| Formula | Symmetry | Case | Theory | Remark | Work function φ [eV] | experimental value |
|---|---|---|---|---|---|---|
| (110) CoNi₃B₂ surface | #42 | 7.3 Å film | DFT-PBE | - | 4.80 | - |
| SnCuO₂ | #99 | isolated sheet, 2 layers | r2SCAN+D3(BJ) | doubtful | 5.16 | - |
| (010) FeB-type YNi surface | - | 6.1 Å film | revPBE | - | 3.37 | - |
| (100) IrO₂ surface | #136 | 6.8 Å film | DFT-PBE | - | 6.23 | - |
| 3R-TaSe2 | R3m | sheet, 4 layers | PBE+D3(BJ) | - | 5.42 | TaSe2 (P63/mmc): work function 5.5 eV (film, 4 layers, in-situ ultraviolet photoemission) |
| rammelsbergite (NiAs₂) | #58 | (100) surface, 7.0 Å film | DFT-PBE | - | 4.78 | - |
| (110) L21 VCo₂Al surface | - | 6.0 Å film | DFT-r2SCAN | doubtful | 4.73 | - |
| (110) Li₂AgSn surface | #216 | 4.7 Å film | r2SCAN+rVV10 | - | 3.87 | - |
| (110) rocksalt InTe surface | - | 8.7 Å film | DFT-PBEsol | - | 4.47 | - |
| (111) Al surface | - | 16.2 Å film | DFT (LDA) | - | 4.21 | work function 4.25 eV (single crystal, (111) face, clean surface) |
| MgFeF₄ | - | (100)-oriented film, about 10 Å thick ({110} on the underlying tetragonal axes), with Cl for the outermost F | DFT-r2SCAN | - | 5.93 | - |
| (111) antifluorite Rh₂P surface | - | 15.8 Å film | DFT-PBEsol | - | 4.79 | - |
| rock-salt LaSe | Fm-3m | (110) surface, 10.6 Å film | DFT-PBE | - | 2.42 | - |
| (112̄0) Pb₃S₂Se surface | #164 | 6.4 Å film | DFT-PBE | - | 4.27 | - |
| VSe₂ | #164 | isolated sheet, 5 layers | r2SCAN+D3(BJ) | - | 5.17 | VSe2 (P-3m1): work function 5 eV (film, 1 layer, 300 K, synchrotron photoemission) |
| (112̄0) theta-TaN surface | #187 | 8.8 Å film | DFT-PBE | - | 4.42 | TaN (phase not stated): work function 4.3 eV (film, approximate, gate metal) |
| TiNiGe2 | - | (110) film, about 10 Å thick (on the ordered crystal's own axes), with Co for the outermost Ni | DFT-PBE | - | 4.45 | - |
| (101) Ni₂B surface | #140 | 8.0 Å film | DFT-PBEsol | - | 4.96 | - |
| InSbSeTe₂ | #160 | isolated sheet, 3 layers | rVV10+SOC | doubtful: the k-mesh, or the interpolation on it, may be too coarse | 5.22 | - |
| Cd2SSe | R-3m | (11-20) surface, 6.0 Å film | DFT-PBEsol | - | 5.03 | - |
| TiZrPTe₂ | #12 | isolated sheet, 2 layers | PBE+D3(BJ) | - | 4.94 | - |
| SrAs | P-62m | (10-10) surface, 14.3 Å film | DFT-PBEsol | - | 2.65 | - |
| AuSn4 | - | (001) film, about 10 Å thick, with Pb for the outermost Sn | revPBE | - | 3.78 | - |
| Co2GeSi | P21 | (001) surface, 4.5 Å film | LAK | - | 4.55 | - |
| (010) PdNiSi₂ surface | #31 | 21.5 Å film | vdW-DF2 | - | 4.80 | - |
| MnP-type VAs | Pnma | (001) surface, 9.4 Å film | DFT-PBE | - | 4.62 | - |
| (110) ordered W₀.₅Mo₀.₅N surface | #25 | 9.1 Å film | DFT-r2SCAN | - | 3.82 | - |
| (001) rocksalt ZrN surface | #225 | 6.8 Å film | DFT-r2SCAN | doubtful | 2.08 | ZrN (Fm-3m): work function 3.9 eV |
| AuCuSb2 | P-3m1 | (10-10) surface, 3.7 Å film | DFT-PBEsol | - | 3.95 | - |
| (100) NiAgCu₂ surface | #119 | 5.5 Å film | DFT-r2SCAN | - | 4.63 | - |
| B20 NiSi | P213 | (001) surface, 11.2 Å film | DFT (LDA) | - | 4.84 | NiSi (Pnma): work function 4.82 eV |
| (110) Hf surface | #225 | 18.7 Å film | DFT-PBEsol | - | 3.40 | Hf (P63/mmc): work function 3.53 eV (Richardson plot, bulk metal, thermionic emission) |